Calculated properties

HSE06@PBE gives the gallium aluminum phosphide GaAl<sub>2</sub>P<sub>3</sub> (P3m1) (constrained to the GaAl<sub>2</sub>As<sub>3</sub> lattice) a calculated E<sub>gap</sub> of 2.24 eV.

r2SCAN+D3(BJ) predicts that the ruthenium oxide RuO<sub>4</sub> (P-43n) (pressure: 2 GPa) has an effective mass of electrons of 2.04 m₀.

r²SCAN gives Ti (Im-3m) (pressure: 20 GPa) a volume per atom of 14.9 Å^3/atom. Experimentally, Ti (Im-3m) at ambient pressure has a volume of 17.68 Å³/atom (298 K, diffraction).

PBEsol predicts that Al<sub>2</sub>PSb (P3m1) (-1.5% strain along the [11-20] axis, no transverse cell relaxation) (remark: without LO-TO splitting) has an ω<sub>max</sub>(Γ) of 417 cm-1.

vdW-DF-cx predicts that the magnesium zinc oxide MgZnO<sub>2</sub> (P4/mmm) (under biaxial strain of -1.5% in the (001) plane) (remark: without LO-TO splitting) has an ω<sub>max</sub>(Γ) of 473 cm-1.

PBEsol gives the indium tungsten oxide In<sub>6</sub>WO<sub>12</sub> (R-3) (under biaxial strain of +3% in the (0001) plane) a reciprocal of the direction-averaged inverse hole effective mass of 4.889 m₀ and a mean biaxial stress (tension positive) of 6.615 GPa.

revPBE+D3(BJ) gives the calcium thallium silicide CaTl<sub>2</sub>Si<sub>2</sub> (P4mm) (remark: doubtful) a D(E) averaged from about 0.2 eV below to about 0.2 eV above E<sub>F</sub> of 0.251 states/eV per atom.

r²SCAN predicts that MgNiGeO4 (Imma) has a net spin moment of 0.00 Bohr magnetons per atom.